DFT results

Calculations on Y2Sc2InN5 in I4mm, No. 107 (+2% equibiaxial strain in (001), other strain components zero) with DFT-PBEsol yield a calculated band gap of 0.28 eV.
With SevenNet-0 (machine-learned potential), we obtain for AgTlI2 in I4/mcm (+0.5% biaxial strain in the (001) plane) a volume of 35.9 Å³/atom. Measurements on unstrained AgTlI2 (I4/mcm) find a volume of 33.30 Å³/atom (diffraction).
With DFT-PBE, we obtain for MgZnRh4O8 in F-43m a lattice constant a of 8.620 Å, a density of 6.525 g/cm³ and a mean distance to the nearest neighbour of 2.038 Å.
With DFT-PBEsol, we obtain for Co3Ni3P2As4 in Cm a density of states within about 0.4 eV of the Fermi level of 0.464 states/eV per atom.
Calculations on Ta2Co12P7 in P-6, No. 174 with SevenNet-0 (machine-learned potential) yield a volume of 11.4 Å³/atom.
With DFT-PBEsol, we obtain for ThNi2 in Fd-3m a density of 12.36 g/cm³, a mean distance to the nearest neighbour of 2.698 Å, a lattice constant a of 7.215 Å and a mean distance from the Ni site to its 6 nearest neighbours of 2.551 Å.
Calculations on Ag2PbGeSe4 in Ama2, No. 40 with MACE-MPA-0 (machine-learned potential) yield a volume of 25.8 Å³/atom.
With DFT (r2SCAN), we obtain for Cu3SbS4 in I-43m, No. 217 (at the lattice parameters of Na3SbS4) a calculated band gap of 0.25 eV. In experiments on unstrained Cu3SbS4 (famatinite, I-42m), the band gap is 0.74 eV (298 K).
Calculations on TaSbO5 in Pmc21, No. 26 with LAK (remark: doubtful: it includes the strain energy of another functional's geometry) yield an energy of formation of -2.25 eV/atom.
With DFT-PBEsol, we obtain for InGa3O6 in Cm, No. 8 (remark: doubtful: it includes the strain energy of another functional's geometry) an energy of formation of -1.75 eV/atom.
Calculations on Zn4SSe3 in R3m, No. 160 with PBE+U yield a volume of 22.3 Å³/atom.
With GFN1-xTB (tight binding), we obtain for Pb2SeTe in R-3m, No. 166 a lowest optical phonon at the zone centre (negative if imaginary) of -41.36 cm⁻¹.
With DFT-PBEsol, we obtain for rock-salt ZrN in Fm-3m, No. 225 (under biaxial strain of +1% in the (001) plane) a density of 7.293 g/cm³, a mean distance to the nearest neighbour of 2.268 Å, a shortest distance from N to its first shell of neighbours of 2.268 Å, a longest distance from N to its first shell of neighbours of 2.298 Å and a strain normal to the (001) plane of -0.357 %. As measured, unstrained ZrN (Fm-3m) has a density of 7.32 g/cm³ (theoretical density).
Calculations on K3P in P63/mmc, No. 194 (+5.4% [1-100]/[0001] shear strain) with DFT (LDA) (remark: doubtful) yield a hole mass (harmonic mean over directions) of 1.507 m_e.
With DFT-PBE, we obtain for TaVN2 in Imm2 (-4.5% uniaxial strain along [010], other dimensions held) (remark: doubtful) a density of states within about 0.2 eV of the Fermi level of 0.129 states/eV per atom.
With DFT (LDA), we obtain for LaAlPAs in P3m1, No. 156 (at the lattice parameters of InAlPAs) a mean Fermi velocity of 3.843 10⁵ m/s.